WNbS4 (space group P-6m2), +0.5% biaxial strain in the (0001) plane
functional: GFN1-xTB (tight binding)
cell volume per atom: 16.9 Å3/atom

fluorite-type SrCl2 (space group Fm-3m)
functional: DFT (PBE)
static εr: 8.4
measured: static permittivity = 9.19 (298 K)

LiGaAsCl (space group I212121)
functional: MACE-MPA-0 (machine-learned potential)
remark: without LO-TO splitting
highest Γ-point phonon frequency: 343 cm-1

Zn3As2 (zinc arsenide) (space group Ia-3)
functional: DFT (PBE)
lattice constant a: 11.93 angstrom
mass density: 5.417 g/cm3
avg. NN distance rNN: 2.484 angstrom
shortest center-to-vertex distance in the As coordination polyhedron: 2.474 angstrom
largest As–ligand distance in the first coordination shell: 2.576 angstrom
measured: Zn3As2 (phase not stated): density = 5.53 g/cm³ (300 K)

Pb2HfSnO6 (space group P4/mmm)
functional: DFT (PBEsol)
bulk modulus K: 173 GPa

Ga2S2Se (space group Imm2), -1.2% equibiaxial strain in (100)
functional: HSE06@PBE
calculated Eg: 1.41 eV

WPI, ultrathin sheet, ε_biax = -1.5% in plane
functional: MACE-MPA-0 (machine-learned potential)
remark: without LO-TO splitting
highest Γ-point phonon frequency: 266 cm-1

diamond-cubic germanium
functional: rev-vdW-DF2
cell volume per atom: 24.2 Å3/atom
measured: volume = 22.63 Å³/atom (diffraction)

clinoenstatite-type magnesium metagermanate, uniaxial strain ε = +1.5% along [001]
functional: DFT (PBE)
cell volume per atom: 11.4 Å3/atom
measured: unstrained MgGeO3 (C2/c): volume = 10.88 Å³/atom (293 K, diffraction)

GeTiO3 (space group Pm-3m)
functional: RPBE
electron effective mass m*: 0.29 m₀

Al3B5N8 (space group Pmm2)
functional: rev-vdW-DF2
calculated lowest direct band-gap energy E_dir: 3.446 eV

GaAlAs2 (space group P3m1), +1% equibiaxial strain in (0001)
functional: DFT (PBEsol)
calculated lowest direct band-gap energy E_dir: 0.595 eV

SrCdS2O8 (space group Amm2)
functional: SevenNet-l3i5 (machine-learned potential)
remark: without LO-TO splitting
highest Γ-point phonon frequency: 1076 cm-1

InY6Li (space group P-6m2)
functional: vdW-DF2
remark: without LO-TO splitting
highest Γ-point phonon frequency: 277 cm-1

HfZrSe4, ultrathin sheet, ε_biax = +1% in plane
functional: rSCAN
hole effective mass mh* harmonically averaged over directions: 0.192 m₀

Ta3Si5 (space group P4/mmm), at 15 gigapascals
functional: r2SCAN meta-GGA
DOS within ~0.2 eV of EF: 0.697 states/eV per atom